Calculated properties

Crystal; Symmetry; experiment; Theory; Average volume per atom [Å^3/atom]
RbBSe3; Cc; RbBSe3 (P21/c): volume 26.77 Å³/atom (diffraction); GGA-PBE; 29
SnNb3S6; P6_3/mcm; -; r2SCAN meta-GGA; 21
Zr3B4S; R-3m; -; GGA-PBE; 12
Ba4MgO5; Cmc21; -; r2SCAN meta-GGA; 20
YBeB2; Pbam; -; r2SCAN meta-GGA; 13
CdSeO4; Cmcm; -; r2SCAN meta-GGA; 14
SrUTi2O6; Pmn21; -; r2SCAN meta-GGA; 12
Y4BiO4Cl; C2/m; -; r2SCAN+rVV10; 19
TmAgTe2; P-421m; -; r2SCAN+rVV10; 28
Ni2AlP2; I4/mmm; -; r2SCAN meta-GGA; 13
SrOsSi; P4/nmm; -; r2SCAN meta-GGA; 25
WNiOs; Ama2; -; r2SCAN meta-GGA; 14
Ni5Al6Si4; I4/mmm; -; r2SCAN meta-GGA; 14
VBr2Cl; Fddd; -; r2SCAN meta-GGA; 27
RbTl2ScF6; Fm-3m; -; r2SCAN+rVV10; 19
RbCr2F6; P2_1/c; -; r2SCAN+U; 15